Computed values

Compound; Space group; System; Functional; Remark; Result; observed
Ti2SiGe; P-6m2; -; rev-vdW-DF2; doubtful; electronic density of states near the Fermi level (within about 0.2 eV) 0.454 states/eV per atom; -
In3As2Sb; I-4m2; -; PBEsol; -; bulk modulus B0 51 GPa; -
BaSrSbCl; P4/mmm, #123; same cell size and shape as BaSrAsCl; PBEsol; -; "elastic constant C33 146.4 GPa; elastic constant C44 8.35 GPa; ν_VRH 0.314"; -
SO3; R-3c, #167; -; CHGNet 0.3.0 (machine-learned potential); -; average volume per atom 8 Å3/atom; SO3 (Pna21): volume 14.49 Å³/atom (diffraction)
TiPbSe2Te2; -; 2D sheet; r2SCAN; doubtful; work function Φ 5.4 eV; -
Mg2CdIn2SiO8; Cm, #8; +1.6% biaxial strain parallel to (001); rSCAN; -; "directionally averaged hole effective mass (harmonic mean) 2.404 m0; E(ε) − E(0) 4.090 meV atom⁻¹; half-trace of the in-plane stress tensor (compression negative) 3.625 GPa"; -
CdSe; -; sheet; PBEsol; -; valence band maximum below the vacuum level 5.1 eV; -
GaAl2P3; P3m1, #156; -; PBE; without LO-TO splitting; top zone-centre optical mode 433 cm⁻¹; -
Fe3Al; Fm-3m, #225; -; PBEsol; -; net spin moment 1.5 Bohr magnetons per atom; saturation moment per atom 1.3 μB
SrNi4Ge2; I4/mcm; -; PBE; -; largest local spin magnetic moment μ_spin 0.000 μ_B; -
InBGe; P6_3/mmc, #194; -; PET-OMAD-S (machine-learned potential); -; "GH 20.46 GPa; modulus of elasticity (Hill average) 55.44 GPa; elastic constant C11 189.0 GPa; elastic constant C12 82.67 GPa; elastic constant C13 14.70 GPa; elastic constant C33 69.68 GPa"; -
Sn3GeO4; Cm; -; r2SCAN; -; calculated minimum vertical band gap 2.031 eV; -